FePt₄Pd (space group #123), (110)-oriented surface, 7.7 Å thick film by PBEsol+DMFT -> max. long-lived d moment (PM state) 2.935 μB, max. d-shell μ_inst 3.071 μB
β-MoGe₂ (space group #139), Hf_Mo, on 1 of 16 sublattice sites by r2SCAN+SOC (remark: doubtful: it includes the strain energy of another functional's geometry) -> ΔE_sub -0.06 eV
NaCN₄H₃O (space group #51), 2D sheet, 2-layer stack by PET-MAD-S 1.6+D3(BJ) (machine-learned potential) -> energy of cleavage 0.88 J m⁻²
Sn₂GeTe₃Se (space group #8) by PBEsol -> ΔHf -0.19 eV/atom
Ta₂MoSe₄Te₂ (space group #156), neutral Ta_Mo, supercell size: 36 atoms by rev-vdW-DF2 (remark: doubtful: the cells may differ in a second way, such as a distortion that only some of them made, so their differences needn't come from the stated change) -> electronic DOS in a window of about ±0.4 eV centered on the Fermi energy 0.579 states/eV per atom
Mg₂ZnSi (space group #38), (010)-oriented surface, 5.8 Å thick film by r2SCAN -> average nearest-neighbor distance ⟨dNN⟩ 2.540 Å, vertical distance between the film's topmost and bottommost nuclei 3.986 Å, minimum interatomic distance 2.375 Å
SrIrSi₃ (space group #42) by LDA -> calculated bandgap 0.00 eV
BiNbO4 (space group P-1), Sr substituting for Bi (6-fold site), 12.5% Sr by HSE06 -> calculated largest Eg near the Fermi energy 3.688 eV, calculated energy gap between occupied and unoccupied states 0.000 eV [experimental value: BiNbO4 (P-1): optical gap 3.36 eV (at an unstated temperature, by diffuse reflectance, on a polycrystal)]
MgScNi (space group P-62m), (10-10) surface, 18.2 Å film by LDA -> electronic DOS in a window of about ±0.2 eV centered on the Fermi energy 0.860 states/eV per atom
Hf3Zr3GaBi2 (space group P-62m), neutral Hf-on-Zr antisite, 27-atom cell, from the pure elements by r2SCAN -> defect formation enthalpy ΔHf 0.45 eV
Mg₄YPt₂ (space group #136), neutral V_Pt, vs. pure elements, 28 atoms/cell by r2SCAN -> defect formation enthalpy ΔHf 2.87 eV
MgNi₂Te₃ (space group #182) by MACE-MPA-0 (machine-learned potential) -> polycrystalline shear modulus in the Voigt-Reuss-Hill approximation 20.17 GPa, Young's modulus (Voigt–Reuss–Hill average) 55.08 GPa, maximum zone-centre phonon frequency ω_max of the modelled cell 267.6 1/cm, isotropic Poisson ratio (VRH) 0.365, polycrystalline longitudinal sound velocity 3.729 km/s, transverse wave speed cT in a polycrystalline solid 1.718 km/s